the strontium calcium rhodium phosphide SrCa₂Rh₆P₆ (Immm) was studied in DFT-r2SCAN, where its ρ equals 6.36 g/cm³, its E_hull (compound itself excluded from the hull) equals 72 meV/atom, its energy of cohesion equals 4.96 eV per atom and its D(EF) equals 0.56 per eV per atom.

the sodium copper oxide NaCuO₂ (Cmcm) was studied in r2SCAN+U, where its elastic shear modulus equals 26 GPa and its E equals 68 GPa.

Within DFT-r2SCAN, the (101) surface of RbGa3 (I-4m2) (another cut) (remark: may be polar) is found to have a surface energy σ of 0.48 J m-2.

Cr₅GeB₂ (I4/mcm) was studied in DFT-r2SCAN, where its ρ equals 6.72 g/cm³, its E_hull (compound itself excluded from the hull) equals 39 meV/atom, its energy of cohesion equals 4.39 eV per atom and its D(EF) equals 0.28 per eV per atom.

orthorhombic Co₂Si was studied in revTPSS, where its ρ equals 7.90 g/cm³ and its D(EF) equals 0.81 per eV per atom. Measurements on it find a density of 7.28 g/cm³ (273 K).

Within DFT-HSE06, Ag₃(SeO₄)F (P4̄3m) is found to have a theoretical bandgap energy of 2.00 eV.

K6CdF8 (Fm-3m) was studied in DFT-r2SCAN, where its net magnetic moment μ equals 0.00 μB/atom.

A (011) slab of iron cobalt germanide Fe₅Co₆Ge (Immm) was studied in DFT-r2SCAN, where its electron work function equals 4.34 eV.

SbClOF₈ (Pna2₁) was studied in diffusion Monte Carlo on cohesion (with LDA's fixed nodes, against r2SCAN+rVV10), where its change in cohesive energy on going from DFT to diffusion QMC equals -0.16 eV per atom.

SrV3O7 (Pmmn) was studied in r2SCAN+U, where its net magnetic moment μ equals 0.00 μB/atom.

Within DFT-r2SCAN, a (001) slab of barium hafnium tantalum oxide Ba₃HfTa₄O₁₅ (Pc) is found to have a surface energy σ of 1.11 J m-2.

A (211) slab of Y-Zr-Fe compound YZrFe₄ (F4̄3m) was studied in DFT-r2SCAN, where its surface energy σ equals 2.00 J m-2.

half-Heusler TaRuSb was studied in r2SCAN+rVV10, where its enthalpy of formation equals -0.46 eV per atom.

the Mn-Fe-Co compound MnFeCo₂ (Fm3̄m) was studied in DFT-r2SCAN, where its bulk modulus K equals 203 GPa.

Within r2SCAN+rVV10, the strontium gallium oxide Sr₃Ga₂O₆ (I4/mmm) is found to have a bulk modulus K of 130 GPa.

LiMo₃O(PO₄)₃ (P2₁/m) was studied in r2SCAN+U, where its ρ equals 3.77 g/cm³ and its E_hull (compound itself excluded from the hull) equals 55 meV/atom.

Within DFT-HSE06, the hafnium tin oxide HfSnO₄ (Cmmm) is found to have a theoretical bandgap energy of 4.11 eV.

Within r2SCAN+rVV10, CF₄ (C2/c) is found to have an average volume per atom of 11.8 A^3/atom. In experiments on CF4 (C2/c), the volume is 13.28 Å³/atom (diffraction).

Within HSE06 fit to orders, Monte Carlo, GdAlO₃ perovskite (Pnma) (transition: Néel) is found to have a T_N from exchange constants fitted to HSE06 energies of spin configurations of 5 K. In the lab, it shows a Néel temperature of 3.8 K (perovskite, ceramic, specific heat anomaly).

Fe4AlGe (C2/m) (transition: Curie) was studied in r2SCAN linear response, Monte Carlo, where its Curie point from linear-response theory equals 1280 K.

ThCo2Ni3 (Cmmm) was studied in DFT-r2SCAN, where its maximum atomic magnetic moment μ_max equals 1.68 μB, its μ0M equals 0.48 T, its absolute spin polarisation at the Fermi level equals 59 % and its energy of the lowest non-ferromagnetic order relative to the ferromagnetic state equals 19 meV per magnetic atom.

Within DFT-r2SCAN, the yttrium silver mercury fluoride YAgHg₂F₈ (I4̄m2) is found to have an elastic shear modulus of 20 GPa and an E of 56 GPa.

Within r2SCAN+rVV10, the lead tin telluride Pb₃SnTe₄ (Pm3̄m) is found to have a ρ of 7.72 g/cm³, an E_hull (compound itself excluded from the hull) of 5 meV/atom and an energy of cohesion of 3.28 eV per atom.

monoclinic Cr₃Se₄ was studied in r2SCAN+rVV10, where its enthalpy of formation equals -0.83 eV per atom.